Computed values

Formula, Symmetry, Functional, Formation energy [eV/atom], expt.
monoclinic CdAl₂SnN₄, Pc, r²SCAN+rVV10, -0.79, -
orthorhombic ordered W₀.₅Mo₀.₅O₃, Pmn2₁, BEEF-vdW, -2.00, -
tetragonal Li₂Ag₃Zn₂AlF₁₂, I4₁/a, DFT-r2SCAN, -2.51, -
rhombohedral AcInO₃, R3c, DFT-r2SCAN, -2.77, -
monoclinic Ba₂TiO₄, P2₁/c, DFT-HSE06, -3.12, formation enthalpy = -2243 kJ/mol
tetragonal Zn₈SnS₈Cl₄, P4̄2m, r²SCAN+rVV10, -1.02, -
GeNb3N4, P-3m1, DFT-r2SCAN, -0.69, -
Ba8Bi5Mg3O24, Pm-3m, DFT-r2SCAN, -2.18, -
monoclinic LaTaO₄, P2₁, DFT-HSE06, -3.36, -
trigonal Ni₅Nb₄O₁₅, P3̄, DFT-HSE06, -2.22, -
triclinic Na₈Au₂Te₅Cl₃₀, P1̄, r²SCAN+rVV10, -1.21, -
monoclinic BiAsTe₃, P2₁/m, r²SCAN+rVV10, -0.08, -
monoclinic Hf₂TaO₅N, P2₁/c, DFT-HSE06, -3.07, -
monoclinic Ni₄TlPb₄Bi₈, Pm, DFT-r2SCAN, 0.00, -
hexagonal Pt₂SnGe₂, P6₃/mmc, DFT-r2SCAN, -0.45, -
tetragonal ScV₅O₁₄, P4/n, r²SCAN+U, -2.47, -